GaBP2 (space group P-4m2), at a pressure of 5 GPa
functional: GGA-PBEsol
remark: doubtful: the gap is so narrow that the bands may be crossed or inverted
computed Eg^dir: 0.528 eV

Pb2SnSe4 (space group Ama2)
functional: PBE0@PBE
computed Eg^dir: 2.715 eV

LaNbO4 (space group P-4m2)
functional: LDA
computed Eg^dir: 1.725 eV
expt.: LaNbO4 (C2/c): optical gap = 4.35 eV (from a fit that allows for excitons, at an unstated temperature, by diffuse reflectance, on a powder)

HfSn5N8 (space group F-43m)
functional: GGA-PBEsol
computed Eg^dir: 0.790 eV

AlSb, sheet
functional: GGA-PBEsol
computed Eg^dir: 1.518 eV

La2ScInO6 (space group P21/c), (001) in-plane biaxial strain of +2.4%
functional: r2SCAN+SOC
computed Eg^dir: 4.726 eV

BaSnF6 (space group R-3)
functional: PBE+U
computed Eg^dir: 5.574 eV

spinel tritin tetranitride (space group Fd-3m), at a pressure of 12 GPa
functional: GGA-PBE
computed Eg^dir: 0.814 eV
expt.: Sn3N4 (Fd-3m) at ambient pressure: band gap = 1.6 eV (powder, soft X-ray absorption and emission spectroscopy)